Simulation summary

Formula & Symmetry & Case & expt. & Theory & Remark & Result \\
\hline
ZnTa2C & R-3m & - & - & hybrid DFT (HSE06) & without LO-TO splitting & highest Γ-point phonon frequency 705 cm⁻¹ \\
ZrO2 & Pbca & - & ZrO2 (phase not stated): band gap = 5.7 eV (approximate) & hybrid DFT (HSE06) & - & calculated band gap E_g 5.47 eV \\
RuIrGe & P-62m & - & - & hybrid DFT (HSE06) & - & atomic volume 14.4 Å^3/atom \\
AlIrTa & Imma & - & - & DFT (r2SCAN) & without LO-TO splitting & highest Γ-point phonon frequency 544 cm⁻¹ \\
NbSbP2O10 & P4mm & biaxially strained by +0.8% in the (001) plane & - & DFT (PBEsol) & - & energy relative to the unstrained structure 1.737 meV atom⁻¹; mean in-plane normal stress in the tension-positive convention 2.940 GPa \\
AlW & P4/mmm & - & - & DFT (PBEsol) & - & atomic volume 15.1 Å^3/atom \\
WPtSn2S3Se5 & Pm & - & - & rev-vdW-DF2 & - & D(E) averaged from about 0.4 eV below to about 0.4 eV above E_F 0.325 states/eV per atom \\
SrOBr & C2/m & using the CaOBr cell parameters & - & ωB97X & - & calculated band gap E_g 9.99 eV \\
LiMgCuSn & F-43m & - & - & OFR2 & - & atomic volume 16.2 Å^3/atom \\
SrS3 & Aea2 & using the BaS3 cell parameters & - & hybrid DFT (HSE06) & - & calculated lowest direct bandgap 2.299 eV \\
Sn2Al2Se3S & Fmm2 & uniaxially strained by -1.5% along [010] & - & DFT (r2SCAN) & - & minimum optical phonon frequency ω_min at the Γ point (imaginary modes negative) 45.77 cm⁻¹ \\
Zn4BeS4Te & R3m & uniaxial strain ∥ [11-20]: -3.6%, transverse dimensions constant & - & DFT (PBEsol) & - & energy relative to the unstrained structure 10.01 meV atom⁻¹; uniaxial stress (tension positive) -4.633 GPa \\
SnPbGe3Si3 & Pm & +1% biaxial strain in the (001) plane & - & hybrid DFT (HSE06) & - & D(E) averaged from about 0.2 eV below to about 0.2 eV above E_F 0.018 states/eV per atom; energy relative to the unstrained structure 2.321 meV atom⁻¹; mean in-plane normal stress in the tension-positive convention 1.479 GPa \\
BeCd3Te2Se2 & Cmm2 & - & - & DFT (PBEsol) & - & conduction-band effective mass 0.10 m_0 \\
TiSi4TaC6 & P3m1 & - & - & DFT (PBEsol) & - & single-crystal elastic constant C44 56.82 GPa; Poisson's ratio (Hill) 0.290; speed of sound (longitudinal, polycrystalline) 8.192 km s⁻¹; transverse elastic wave velocity in the polycrystal 4.453 km s⁻¹; θ_D from elastic constants 658.0 K \\
TaZr3N & Pm-3m & - & - & LDA (VWN) & - & D(E) averaged from about 0.2 eV below to about 0.2 eV above E_F 0.620 states/eV per atom \\
ZnBe2MgS4 & P-42m & biaxially strained by -1% in the (001) plane & - & DFT (PBEsol) & - & minimum optical phonon frequency ω_min at the Γ point (imaginary modes negative) 112.4 cm⁻¹ \\
GaAlNSb & P-4m2 & - & - & DFT (r2SCAN) & - & formation energy -0.15 eV per atom \\
SrO & P63/mmc & using the BaO cell parameters & unstrained SrO (Fm-3m): highest zone-centre phonon = 224 cm⁻¹ & vdW-DF2 & without LO-TO splitting & highest Γ-point phonon frequency 261 cm⁻¹ \\
Zn2HgBeMg2Te6 & C2 & +4.5% shear, axes [100] and [010] & - & DFT (PBEsol) & doubtful & average ε_∞ 8.344; long-wavelength refractive index n_∞ averaged over polarisation directions 2.889 \\
InZr2C & R3m & - & - & DFT (r2SCAN) & - & formation energy -0.84 eV per atom \\
Ag4PdSc & F-43m & - & - & hybrid DFT (HSE06) & - & atomic volume 18.4 Å^3/atom \\
Mo5Nb & Cmmm & - & - & DFT (PBEsol) & - & D(E) averaged from about 0.2 eV below to about 0.2 eV above E_F 0.541 states/eV per atom; G_VRH 114.6 GPa; E_VRH 300.2 GPa; Poisson's ratio (Hill) 0.310; speed of sound (longitudinal, polycrystalline) 6.406 km s⁻¹; transverse elastic wave velocity in the polycrystal 3.364 km s⁻¹ \\
MgAg2Cu & I4/mmm & -1.2% biaxial strain in the (110) plane & - & PET-OMAD-S (machine-learned potential) & - & energy relative to the unstrained structure 2.239 meV atom⁻¹; mean in-plane normal stress in the tension-positive convention -1.902 GPa \\